Computed values

When C2 Cu1 Li1 N2 in R-3m is calculated with r2SCAN meta-GGA, the strongest Raman line above 50 cm⁻¹ is 2225 cm⁻¹, the scattering efficiency of the strongest Raman line above 50 cm⁻¹ is 443.9 10⁻⁹ per cm and steradian, the scattering efficiency of all the Raman lines above 50 cm⁻¹, longitudinal ones aside is 603.9 10⁻⁹ per cm and steradian, the share of the strongest Raman line in the area of all above 50 cm⁻¹, longitudinal ones aside is 74 % and the highest vibration at Γ, without the longitudinal shift is 2225 cm⁻¹.
We ran r2SCAN+rVV10 on BaMg(CO3)2 in R-3c and found that its strongest Raman line above 50 cm⁻¹ is 124 cm⁻¹, its scattering efficiency of the strongest Raman line above 50 cm⁻¹ is 86.7 10⁻⁹ per cm and steradian, its scattering efficiency of all the Raman lines above 50 cm⁻¹, longitudinal ones aside is 160.7 10⁻⁹ per cm and steradian, its share of the strongest Raman line in the area of all above 50 cm⁻¹, longitudinal ones aside is 54 % and its highest vibration at Γ, without the longitudinal shift is 1478 cm⁻¹.
We ran r2SCAN+D4 on (S2Cl2)(POCl3) in P1 and found that its strongest Raman line above 50 cm⁻¹ is 120 cm⁻¹, its scattering efficiency of the strongest Raman line above 50 cm⁻¹ is 296.3 10⁻⁹ per cm and steradian, its scattering efficiency of all the Raman lines above 50 cm⁻¹, longitudinal ones aside is 1892.9 10⁻⁹ per cm and steradian, its share of the strongest Raman line in the area of all above 50 cm⁻¹, longitudinal ones aside is 16 % and its highest vibration at Γ, without the longitudinal shift is 1279 cm⁻¹.
We ran r2SCAN meta-GGA on ilmenite-type MgGeO3 in R-3 and found that its strongest Raman line above 50 cm⁻¹ is 714 cm⁻¹, its scattering efficiency of the strongest Raman line above 50 cm⁻¹ is 99.7 10⁻⁹ per cm and steradian, its scattering efficiency of all the Raman lines above 50 cm⁻¹, longitudinal ones aside is 130.0 10⁻⁹ per cm and steradian, its share of the strongest Raman line in the spectrum's area is 77 % and its highest vibration at Γ, without the longitudinal shift is 714 cm⁻¹. In experiments on MgGeO3 (R-3), the highest zone-centre phonon is 719 cm⁻¹ (powder, 293 K, Raman spectroscopy).
When molybdenum trioxide (MoO<sub>3</sub>) in Ama2 is calculated with r2SCAN+rVV10, the strongest Raman line above 50 cm⁻¹ is 758 cm⁻¹, the scattering efficiency of the strongest Raman line above 50 cm⁻¹ is 1031.3 10⁻⁹ per cm and steradian, the scattering efficiency of all the Raman lines above 50 cm⁻¹, longitudinal ones aside is 6248.8 10⁻⁹ per cm and steradian, the share of the strongest Raman line in the spectrum's area is 17 % and the highest vibration at Γ, without the longitudinal shift is 1049 cm⁻¹. Experimentally, MoO3 (α, orthorhombic, Pnma) has a highest zone-centre phonon of 995 cm⁻¹ (powder, Raman-active modes only, Raman scattering).
We ran r2SCAN+D4 on (C<sub>2</sub>H<sub>8</sub>N)<sub>2</sub>(Br<sub>2</sub>)Br<sub>2</sub> in C2/m and found that its strongest Raman line above 50 cm⁻¹ is 224 cm⁻¹, its scattering efficiency of the strongest Raman line above 50 cm⁻¹ is 4066.7 10⁻⁹ per cm and steradian, its scattering efficiency of all the Raman lines above 50 cm⁻¹, longitudinal ones aside is 7404.5 10⁻⁹ per cm and steradian, its share of the strongest Raman line in the spectrum's area is 55 % and its highest vibration at Γ, without the longitudinal shift is 3163 cm⁻¹.
When chromium trioxide (CrO<sub>3</sub>) in Ama2 is calculated with r2SCAN meta-GGA, the strongest Raman line above 50 cm⁻¹ is 1070 cm⁻¹, the scattering efficiency of the strongest Raman line above 50 cm⁻¹ is 454.6 10⁻⁹ per cm and steradian, the scattering efficiency of all the Raman lines above 50 cm⁻¹, longitudinal ones aside is 1897.3 10⁻⁹ per cm and steradian, the share of the strongest Raman line in the area of all above 50 cm⁻¹, longitudinal ones aside is 24 % and the highest vibration at Γ, without the longitudinal shift is 1070 cm⁻¹.
We ran r2SCAN meta-GGA on lithium orthotantalate (Li<sub>3</sub>TaO<sub>4</sub>) in Pmn2<sub>1</sub> and found that its strongest Raman line above 50 cm⁻¹ is 835 cm⁻¹, its scattering efficiency of the strongest Raman line above 50 cm⁻¹ is 58.4 10⁻⁹ per cm and steradian, its scattering efficiency of all the Raman lines above 50 cm⁻¹, longitudinal ones aside is 168.9 10⁻⁹ per cm and steradian, its share of the strongest Raman line in the spectrum's area is 35 % and its highest vibration at Γ, without the longitudinal shift is 843 cm⁻¹.